## MoSTe (Pm)
LAK results
DOS within ~0.4 eV of EF: 0.286 states/eV per atom

## Ge4Si3C (R3m), Al substituting for Si (site 1 of 3), 1 in 12
vdW-DF-cx results
DOS within ~0.4 eV of EF: 0.114 states/eV per atom

## ordered Sn0.125Si0.375Ge0.5 (Pm, #6), neutral Ge vacancy (V_Ge) (next to 2 Ge and 2 Sn), 32-atom cell
PBE results
mean radial shift ⟨Δr⟩ of the defect's first neighbours (negative if inward): -0.387 Å
largest displacement of a host atom: 0.555 Å

## rutile MgF2, (110) facet, 6.5 Å film
PBEsol results
surface energy σ: 0.6 J/m^2

## TlMgCl3 (P63/mmc)
PET-OMAD-S (machine-learned potential) results
average volume per atom: 25 Å3/atom

## FeNiZnSn (P4mm), (110) surface, 4.3 Å film
WC results
remark: doubtful: it includes the strain energy of another functional's geometry
surface energy σ: 1.2 J/m^2

## Bi2Sb2Te5Se (P1), neutral Te vacancy (site 3 of 5), 30-atom cell, from the pure elements
PBEsol results
remark: doubtful: it includes the strain energy of another functional's geometry
E_form: 1.7 eV

## ordered MoSe1.75Te0.25 (P3m1, #156), neutral Se vacancy (V_Se) (site 5 of 7), 36-atom cell
vdW-DF-C09 results
remark: doubtful
total magnetic moment per cell: 0.117 μ_B
maximum spin magnetic moment on a single atom: 0.035 μ_B

## AlSb, (110) facet, 4.4 Å film
SCAN results
remark: doubtful: it includes the strain energy of another functional's geometry
surface energy σ: 0.6 J/m^2

## ordered GeS0.5Te0.5 (Cm, #8), (010) facet, 6.0 Å film
PET-OMat-S (machine-learned potential) results
surface energy σ: 0.3 J/m^2

## rocksalt PbSe, (110) facet, 19.2 Å film
r²SCAN results
electron affinity (EA): 4.1 eV
experiment: PbSe (Fm-3m): electron affinity 4.2 eV

## vacancy-ordered double perovskite Rb2SnCl6 (Fm-3m), Ga substituting for Sn, 1 in 4
PBE results
remark: doubtful: the moment doesn't fit the electron count, so bands are partly filled on this k-mesh
calculated max. energy gap near EF: 2.432 eV
calculated E_LUMO − E_HOMO: 0.000 eV
experiment: undoped Rb2SnCl6 (Fm-3m): optical gap 4.42 eV (powder, diffuse reflectance)

## ordered InSe0.5S0.5 (Pmn21, #31)
BLYP+D3 results
calculated lowest direct band-gap energy E_dir: 1.464 eV

## CuPt-ordered In2AsSb (R3m), (11-20) surface, 8.9 Å film
RPBE results
calculated lowest direct band-gap energy E_dir: 0.719 eV
experiment: InAs0.50Sb0.50 (alloy, zinc blende, F-43m): band gap 0.11 eV (film, 5 K, magneto-infrared transmission)

## In5GaSe6, two-dimensional (2D) nanosheet
PBE results
calculated electronic band gap: 1.7 eV

## LaCoSi (P4/nmm, #129), neutral H interstitial (H_i), 24-atom cell, from the pure elements
PBE results
remark: doubtful: it includes the strain energy of another functional's geometry
E_form: -0.6 eV

## CdZnSe2 (R3m), (11-20) surface, 16.8 Å film
PET-OMat-S+D3(BJ) (machine-learned potential) results
surface energy σ: 0.4 J/m^2

## gamma-InSe
MS2 results
calculated electronic band gap: 0.7 eV
experiment: band gap 1.29 eV (γ)

## GeSiCSn (P3m1), (11-20) surface, 3.7 Å film
PBEsol results
mean nearest-neighbour distance: 1.992 Å
extent of the slab's atomic coordinates along the surface normal: 2.901 Å
closest atom–atom distance: 1.771 Å

## CdCl2 (R-3m, #166), two-dimensional (2D) nanosheet, 2 layers
HSE06 results
ionization potential (IP): 8.9 eV

## GeSi5 (P3m1, #156), (11-20) facet, 5.8 Å film, hydrogen-capped
HSE06@PBE results
ionization potential (IP): 5.2 eV

## InGa3AlP4As (Cm, #8)
r²SCAN results
calculated electronic band gap: 1.8 eV

## Ti3AlO6 (R3, #146)
PBEsol results
formation enthalpy: -3.0 eV per atom

## MgHg2ZnTe4 (I-4, #82)
PBE+D3(BJ) results
formation enthalpy: -0.3 eV per atom

## MgCdZn2O4 (Amm2, #38)
revTPSS results
average volume per atom: 14 Å3/atom

## ordered Hg0.5Mg0.5S, (110)-oriented film, about 11 Å thick ({100} on the underlying cubic axes)
PBEsol results
work function Φ: 4.9 eV

## Li (Im-3m, #229), neutral single vacancy (V_Li), 54-atom cell
LDA results
DOS within ~0.4 eV of EF: 0.494 states/eV per atom

## rutile-type ZrO2 (P42/mnm), (001) surface, 8.1 Å film
PBEsol results
ionization potential (IP): 5.2 eV

## 2H-NbS2
rSCAN results
remark: doubtful
DOS within ~0.4 eV of EF: 0.668 states/eV per atom

## Al2PSb (R3m), (11-20) surface, 10.3 Å film
r²SCAN+rVV10 results
electron affinity (EA): 4.6 eV

## ordered AlAs0.5Sb0.5 (P3m1, #156), (11-20) facet, 4.2 Å film
PBE+D3 results
ionization potential (IP): 5.5 eV

## In3GaAl2Sb6 (Cm, #8)
RPBE results
calculated max. energy gap near EF: 0.263 eV
calculated E_LUMO − E_HOMO: 0.263 eV